wurtzite-derived Mg2PN3, -0.5% axial strain in the [001] direction / HSE06 hybrid DFT / calculated minimum vertical band gap: 5.826 eV
TiTa2Mo3 [P4/mmm] / PET-OMAD-S (machine-learned potential) / bulk modulus B: 193 GPa
Au2HgGeTe4 [I-42m, #121], -0.5% axial strain in the [100] direction / r2SCAN+SOC / calculated energy band gap: 0.00 eV
Al4PAs2Sb [P-4m2, #115], lattice fixed to that of Ga4PAs2Sb / MS1 / calculated energy band gap: 1.44 eV
molybdenum chloride (MoCl6) [P-31m, #162] / r2SCAN+D3(BJ) / lowest optical phonon frequency at Γ (imaginary shown as negative): 66.48 cm-1
intermetallic Pd2Cu3In3 [P-62m, #189], lattice fixed to that of Pd2Au3In3 / PET-OMat-S (machine-learned potential) / lowest optical phonon frequency at Γ (imaginary shown as negative): 48.23 cm-1
cadmium mercury magnesium telluride (CdHg2MgTe4) [I-4, #82] / HSE06 hybrid DFT / calculated energy band gap: 1.15 eV
ZnHOF [R3m, #160], R3m symmetry prior to optimization / HSE06 hybrid DFT / calculated minimum vertical band gap: 5.152 eV
Ga2CO [I-42d, #122] / HSE06 hybrid DFT / ρ_calc: 5.716 g/cc / mean NN distance: 1.969 Å / unit-cell edge length a: 4.551 Å / lattice parameter c: 9.394 Å / Ga-site bond length averaged over the 4 nearest neighbours: 1.993 Å
Hg2Cd4SeTe5 [P3m1, #156] / r2SCAN meta-GGA / cell volume per atom: 34.2 A^3/atom
BaTiP2S8 [P-3] / PET-OMAD-S+D3(BJ) (machine-learned potential) / E_f: -0.99 eV atom⁻¹
In4S2Te3Se [P1, #1] / HSE06 hybrid DFT (remark: doubtful: it includes the strain energy of another functional's geometry) / mixing energy relative to In2STe2 and In2SSe2 in the Imm2 structure: 4.383 meV per atom
Y2CN2O2 [P-3m1, #164] / optB88-vdW / cell volume per atom: 14.1 A^3/atom
strontium tin sulfide (SrSnS2) [R-3m, #166], lattice fixed to that of SrPbS2 / PET-OMat-S (machine-learned potential) (remark: without LO-TO splitting) / highest-frequency Γ mode without LO–TO splitting: 222 cm-1
Sr2CuO3 [Immm], +1.2% biaxial strain in the (001) plane / r2SCAN meta-GGA / mean density of states in a window of roughly ±0.2 eV centred on EF: 0.113 states/eV per atom / E_strain: 2.414 meV per atom / direction-averaged in-plane stress σip (positive for tension): 2.171 GPa
indium aluminum phosphide (In5AlP6) [P3m1, #156] / HSE06 hybrid DFT / cell volume per atom: 24.8 A^3/atom
SrCu2SiS3Se [P1, #1] / PET-MAD-S 1.6 (machine-learned potential) / bulk modulus B: 42 GPa
rubidium gold hafnium sulfide (Rb2Au2HfS4) [C222, #21], lattice fixed to that of Rb2Ag2HfS4 / AM05 / calculated minimum vertical band gap: 1.251 eV
NaCuInGaTe4 [I-4, #82] / DFT (PBEsol) / calculated energy band gap: 0.37 eV
intermetallic ZnMg2 [I4/mcm, #140] / DFT (PBEsol) / ρ_calc: 3.265 g/cc / mean NN distance: 2.753 Å / unit-cell edge length a: 6.628 Å / lattice parameter c: 5.279 Å / Mg-site bond length averaged over the 15 nearest neighbours: 3.212 Å
cesium rubidium mercury telluride (CsRbHgTe) [F-43m, #216] / WC / average electron effective mass: 0.31 m_e
ordered In0.75Al0.25N [P-43m, #215] / GFN1-xTB (tight binding) / cell volume per atom: 16.0 A^3/atom
Li3AgBr4 [I-42m] / r2SCAN+SOC / hole conductivity effective mass (directional harmonic mean): 1.447 m_e
intermetallic ScPtIn [P-62m, #189] / r2SCAN meta-GGA / calculated energy band gap: 0.00 eV
AuBO2 [Fmmm, #69] / N12 (remark: doubtful) / average electron effective mass: 0.80 m_e
intermetallic Mg4Sc4ZnCu [Cmmm, #65] / BEEF-vdW / mean density of states in a window of roughly ±0.2 eV centred on EF: 1.108 states/eV per atom
intermetallic TaTiFe4 [F-43m, #216] / r2SCAN meta-GGA (remark: doubtful) / cell volume per atom: 13.3 A^3/atom
francium rubidium bismuth hydride (Fr2RbBiH6) [Fm-3m, #225] / r2SCAN meta-GGA / hole conductivity effective mass (directional harmonic mean): 1.149 m_e / maximum zone-centre vibrational frequency of the computational cell: 1221 cm-1
Na2H6PtO6 [P-3, #147] / rVV10 / maximum zone-centre vibrational frequency of the computational cell: 3375 cm-1
cinnabar-type HgTe / r2SCAN meta-GGA / cell volume per atom: 32.8 A^3/atom [observed: HgTe (F-43m): volume 34.01 Å³/atom (diffraction)]
ordered Be2Zr0.5Ti0.5 [Immm, #71], (001)-plane biaxial strain: +0.5% / HSE06 hybrid DFT (remark: without LO-TO splitting) / highest-frequency Γ mode without LO–TO splitting: 626 cm-1
ordered Sn0.125Si0.875 [R3, #146] / DFT (PBEsol) (remark: without LO-TO splitting) / highest-frequency Γ mode without LO–TO splitting: 471 cm-1